formula	space group	case	lab value	theory	remark	result
NiTeO	P4/nmm, #129	-	-	DFT-LDA	-	density of states within about 0.4 eV of the Fermi level 0.745 states/eV per atom
CaHF	P4/nmm, #129	-	-	HSE06 hybrid DFT	-	volume 13.6 Å³/atom
In$_6$O$_3$N$_2$	C2/m, #12	-	-	SevenNet-l3i5 (machine-learned potential)	without LO-TO splitting	highest zone-center phonon frequency 431 cm-1
NaBaAgTiS$_4$	I$\bar{4}$, #82	-	-	HSE06 hybrid DFT	-	formation energy -1.41 eV/atom
Sr$_2$PdLiAs$_2$	P$\bar{6}$m2, #187	-	-	PET-MAD-S 1.6 (machine-learned potential)	-	formation energy -1.13 eV/atom
SrCaPb$_2$Te$_4$	P2/m, #10	-	-	DFT (PBEsol)	-	volume 33.8 Å³/atom
Ba$_2$Ir$_3$Pt	R$\bar{3}$m, #166	-	-	BLYP	-	density of states within about 0.4 eV of the Fermi level 0.836 states/eV per atom
SrCu$_2$GeSb$_2$	P$\bar{3}$m1, #164	-	-	vdW-DF-C09	-	theoretical band gap 0.00 eV
Dy$_2$CuGa	P4/mmm, #123	[001] axis strained uniaxially by -0.75%	-	SevenNet-l3i5 (machine-learned potential)	not the ground state	energy relative to the unstrained cell 0.187 meV/atom; uniaxial stress, positive in tension -0.370 GPa
La$_2$Co$_2$NiPt	Pmma, #51	0% unlike-species pairs, Pmma ordering	-	r2SCAN meta-GGA	-	volume 20.5 Å³/atom
Zn$_3$Se$_2$Te	I$\bar{4}$m2, #119	[100] axis strained uniaxially by +1%	-	DFT (PBEsol)	-	onset of strong absorption (10 per μm) 2.490 eV; reflectance at 589 nm 28.21 %; refractive index at 589 nm 3.245; extinction coefficient at 589 nm 0.244; refractive index at 193 nm 1.805; extinction coefficient at 193 nm 2.242
Sc$_2$V$_3$Fe	P6$_3$/mmc, #194	-	-	r2SCAN meta-GGA	-	volume 15.7 Å³/atom
CuNbO$_3$	P2$_1$/c, #14	-1% biaxial strain parallel to (001)	unstrained CuNbO3 (C2/m): smallest direct gap = 2.09 eV (powder, diffuse reflectance)	HSE12s	-	theoretical smallest direct gap 2.140 eV; median energy of the optical transitions 6.463 eV
CaZnOTe	P6$_3$mc, #186	-	-	r2SCAN meta-GGA	-	formation energy -1.79 eV/atom
Ta$_3$WB$_4$	Cm, #8	ordered Cm structure	-	r2SCAN meta-GGA	-	volume 11.0 Å³/atom
CrPt$_2$Al$_4$	R$\bar{3}$m, #166	-	-	DFT (PBEsol)	-	elastic Debye temperature 420.7 K
Y$_3$PdZn$_2$	P4/mmm, #123	-	-	MS2	doubtful: it includes the strain energy of another functional's geometry	formation energy -0.53 eV/atom
MnZnF$_4$	P1, #1	-	-	HSE06 hybrid DFT	not the ground state	net magnetic moment 0.83 μB/atom
NbNi$_2$Al$_8$	Immm, #71	+1.5% biaxial strain parallel to (100)	-	r²SCAN+rVV10	-	volume 14.9 Å³/atom
In$_2$AlBN$_4$	Pm, #6	-	-	SCAN	-	theoretical band gap 1.27 eV
HfPd$_9$Ga$_2$	P4/mmm, #123	-	-	HSE06 hybrid DFT	-	lowest optical phonon at the zone centre (negative if imaginary) 62.24 cm⁻¹
LiGaCl$_4$	I$\bar{4}$, #82	at a pressure of 0.5 GPa	-	DFT (PBEsol)	doubtful: two programs disagree under PBEsol	volume 24.8 Å³/atom
Li2HgSiSe3Te	Cc	-	-	r2SCAN meta-GGA	-	formation energy -0.76 eV/atom
Na$_2$AuGaF$_6$	C2/m, #12	+0.5% biaxial strain parallel to (100)	-	DFT (PBEsol)	-	theoretical band gap 2.69 eV
Cr$_2$Mn$_3$Al	P4/mmm, #123	at a pressure of 5 GPa	-	rMS-RPBEl	-	density of states within about 0.2 eV of the Fermi level 0.476 states/eV per atom
Fr$_2$NaLiSe$_2$	P$\bar{4}$m2, #115	-	-	sX-LDA	-	theoretical band gap 2.18 eV
SiSe$_3$	P2$_1$/m, #11	-	-	rev-vdW-DF2	-	formation energy -0.09 eV/atom
Cs$_6$OSe$_2$	P$\bar{3}$m1, #164	-	-	r2SCAN meta-GGA	-	formation energy -1.23 eV/atom
imiterite (Ag2HgS2)	P21/c	-	-	vdW-DF	-	formation energy -0.22 eV/atom
A15 Cr$_3$Si	-	+3% (001) biaxial strain, out-of-plane dimension fixed	-	r2SCAN meta-GGA	-	mean distance to the nearest neighbour 2.338 Å; shortest distance from Cr to its first shell of neighbours 2.236 Å; longest distance from Cr to its first shell of neighbours 2.808 Å
Ag1 F1 O2 Se1	P2_1/m	-	-	PBEsol0	-	theoretical band gap 4.26 eV
Sc$_3$HfAg$_4$	P4/mmm, #123	-	-	MACE-MPA-0 (machine-learned potential)	-	shear modulus (Hill average) 32.32 GPa; Young's modulus (Hill average) 85.45 GPa; elastic constant C11 100.8 GPa; elastic constant C12 67.75 GPa; elastic constant C13 69.05 GPa; elastic constant C33 106.7 GPa